formula, symmetry, system, theory, remark, result, experimental value
FeBiO3, "Pbam, #55", -, PBE+U, -, largest atomic moment 3.64 μB; magnetisation 0.00 T; lead of parallel spins over the best other order -281 meV per magnetic atom, "FeBiO3 (perovskite, R3c): ordered moment 3.7 μB (for Fe, neutron diffraction); FeBiO3 (rhombohedral perovskite): saturation magnetisation 0.00616 T (weak ferromagnetism of antiferromagnet, polycrystalline film on glass)"
TiLaO2N, "P212121, #19", -, HSE06+D3, -, theoretical band gap 2.65 eV, -
Cr2O7As, "P1, #1", -, r2SCAN+U, -, theoretical least direct gap 1.29 eV, -
AlCuV, "P63/mmc, #194", -, r2SCAN, -, largest atomic moment 2.04 μB; magnetisation 0.00 T; size of the spin polarisation at Fermi level 0.0 %; lead of parallel spins over the best other order -157 meV per magnetic atom, -
LiLaCu2P2, P-3m1, -, r2SCAN, -, magnetic moment 0.00 μB/atom, -
BOF, P63/m, -, r2SCAN+rVV10, -, magnetic moment 0.00 μB/atom, -
Sc6Cu2S7, "R-3, #148", -, PBE, -, volume 17.5 Å³/atom, -
Al2PbO4, "I-4, #82", -, PBE, -, magnetic moment 0.00 μB/atom, -
Ba2AgO2Cl2, "I4/mmm, #139", -, r2SCAN, -, density 5.37 g/cm³; energy above competing phases -36 meV/atom; cohesive energy 4.41 eV/atom; states at Fermi level 0.10 per eV per atom, -
HfSb, "P213, #198", -, r2SCAN, -, bulk modulus 117 GPa, -
Zn4KP3, "R-3m, #166", -, PBE, -, theoretical least direct gap 0.50 eV, -
Re7Mo4K5O31, "Amm2, #38", -, r2SCAN, the magnetic order is undecided, magnetic moment 0.01 μB/atom, -
FeVF8, P21, -, r2SCAN+rVV10, -, formation energy -2.82 eV/atom, -
CrK2S2, "Ibam, #72", -, r2SCAN+rVV10, -, largest atomic moment 3.12 μB; magnetisation 0.00 T; lead of parallel spins over the best other order -144.5 meV per magnetic atom, -
Ca3WO6, P21/c, compare: structure, LDA, -, theoretical band gap in LDA 3.21 eV, "band gap 3.6 eV (powder, diffuse reflectance)"
VRh3Ge2, P21/m, -, r2SCAN, -, shear modulus 65 GPa; Young's modulus 175 GPa, -
Co3Fe5, "P4/mmm, #123", -, r2SCAN, -, theoretical band gap 0.00 eV, -
BaKAs, "P63/mmc, #194", -, r2SCAN, -, magnetic moment 0.00 μB/atom, -
InMg2SbN4, "Pmn21, #31", -, HSE06, -, theoretical band gap 2.24 eV, -
wurtzite MgTe, -, -, HSE06, -, "lowest optical vibration at Γ 42 cm⁻¹; highest vibration at Γ, without the longitudinal shift 263 cm⁻¹", -
Cs4I2O9, "P-6m2, #187", non-spin-polarized, PBE, -, formation energy -0.96 eV/atom, -
ordered Sc0.5Al0.5N, "R-3m, #166", -, PBE, -, density 4.16 g/cm³; energy above competing phases 172 meV/atom; cohesive energy 5.99 eV/atom, -
Fe3Nb2Si, "P63/mmc, #194", -, r2SCAN, -, density 7.89 g/cm³; energy above competing phases -13 meV/atom; cohesive energy 5.60 eV/atom; states at Fermi level 0.94 per eV per atom, -
GaI, "Fm-3m, #225", -, r2SCAN, -, formation energy -0.29 eV/atom, -